Simulation summary

With PBE+D3(BJ), we obtain for CuInI4 (space group P-3m1, No. 164) (+2.4% (0001) biaxial strain, out-of-plane dimension fixed) a mean nearest-neighbour (NN) spacing of 2.964 Å, a shortest Cu–neighbor distance in the first coordination shell of 2.842 Å and a largest Cu–ligand distance in the first coordination shell of 2.844 Å.
Calculations on tetragonal bismuth oxychloride (space group P4/nmm, No. 129) (under 8 GPa pressure) with PBE+D3(BJ) yield an average volume per atom of 16.9 Å3/atom. When BiOCl (P4/nmm) at ambient pressure is measured, the volume is 18.52 Å³/atom (diffraction).
Calculations on Cd4HgTe5 (space group I-4, No. 82) (+2% (001) biaxial strain) with r²SCAN+rVV10 yield an average volume per atom of 35.0 Å3/atom.
With DFT (PBEsol), we obtain for CsCl-type cesium iodide (space group Pm-3m, No. 221) a calculated minimum direct band gap of 3.932 eV. As measured, it has a band gap of 6.2 eV.
With DFT (r2SCAN), we obtain for Ta3CN2 (space group C2/m) (+0.5% uniaxial strain along [100]) a calculated E_g of 0.00 eV.
Calculations on La2MnPtO6 (space group P21/c, No. 14) with PBE+U yield an E_form of -2.72 eV per atom.
Calculations on Sb4STe5 (space group Pm) (-1.5% uniaxial strain along [001]) with PBE0 yield a calculated minimum direct band gap of 0.990 eV.
With PET-MAD-S 1.6 (machine-learned potential), we obtain for Cu15Al4 (space group P4/mmm, No. 123) (-1% (001) biaxial strain) an E_strain of 0.927 meV per atom and an average of the two in-plane principal stresses (tension taken as positive) of -1.244 GPa.
With DFT (r2SCAN), we obtain for CuCr2F7 (space group C2/c, No. 15) a net magnetization of 0.00 μB/atom.
With DFT (PBEsol), we obtain for cubic SrTiO3 (space group Pm-3m) a calculated E_g of 1.81 eV. In the lab, SrTiO3 (Pm-3m) shows a band gap of 3.2 eV (298 K).
Calculations on a sheet of Sc2As2SeS3Te2 (cell parameters taken from Sc2Sb2SeS3Te2) with hybrid DFT (HSE06) yield a calculated minimum direct band gap of 1.833 eV.
With SevenNet-l3i5 (machine-learned potential), we obtain for CdHg3Zn2S6 (space group P3m1) an average volume per atom of 24.6 Å3/atom.
With MACE-MPA-0 (machine-learned potential), we obtain for zinc metastannate (space group R32, No. 155) a polycrystalline shear modulus in the Voigt-Reuss-Hill approximation of 49.81 GPa, a polycrystalline Young's modulus (Hill) of 135.1 GPa, a single-crystal elastic constant C11 of 246.6 GPa, a single-crystal elastic constant C12 of 141.7 GPa, a single-crystal elastic constant C13 of 101.1 GPa and a single-crystal elastic constant C33 of 238.2 GPa.
Calculations on CaSrHf2O6 (space group Amm2, No. 38) with DFT (r2SCAN) yield an E_form of -3.71 eV per atom.
With DFT (PBEsol), we obtain for TiGeC2 (space group P63mc, No. 186) (+1.6% (0001) biaxial strain, out-of-plane dimension fixed) an E_strain of 8.249 meV per atom and an average of the two in-plane principal stresses (tension taken as positive) of 6.266 GPa.
Calculations on Fe3Co2Ni (space group P4/mmm, No. 123) with MACE-MPA-0 (machine-learned potential) yield a polycrystalline shear modulus in the Voigt-Reuss-Hill approximation of 79.81 GPa, a polycrystalline Young's modulus (Hill) of 210.1 GPa, a single-crystal elastic constant C11 of 242.2 GPa, a single-crystal elastic constant C12 of 169.6 GPa, a single-crystal elastic constant C13 of 164.6 GPa and a single-crystal elastic constant C33 of 234.6 GPa.